In the lab, Cu2PbO2 (C2/c) shows a volume of 15.08 Å³/atom (diffraction). Within PW91, monoclinic Cu<sub>2</sub>PbO<sub>2</sub> (C2/c, #15) is found to have an atomic volume of 15.5 Å³ per atom.
Within GGA-PBE, trigonal NbWS<sub>3</sub>Se (P3m1, #156) ([11-20] axis strained uniaxially by +2%) is found to have a calculated bandgap energy of 0.00 eV.
Within GGA-PBE, CoRu (Pm-3m) is found to have an atomic volume of 12.5 Å³ per atom.
Within GGA-PBEsol, cubic LiPtIn<sub>2</sub> (Fm-3m, #225) is found to have an elastic modulus C<sub>44</sub> of 62.15 GPa, a polycrystalline Poisson's ratio ν (Hill average) of 0.341, a polycrystalline longitudinal elastic wave velocity v<sub>l</sub> of 3.754 km/s, an isotropic aggregate V<sub>S</sub> of 1.843 km/s and a Θ<sub>D</sub> (elastic) of 238.4 K.